WMoN (R3m), at 3 GPa | DFT (r2SCAN) | average volume per atom: 12.0 Å³ per atom
anatase TiO2, -2.4% uniaxial deformation along [001] | DFT-PBEsol | strain averaged over the two transverse directions: 0.686 %
wurtzite CdTe (P63mc) | PET-MAD-S 1.6+D3(BJ) (machine-learned potential) | average volume per atom: 34.6 Å³ per atom; vs experiment: CdTe (F-43m): volume 34.01 Å³/atom (diffraction)
MnFe3 (P4/mmm), -1% biaxial strain in the (110) plane | DFT-PBE | net spin moment: 1.85 μB/atom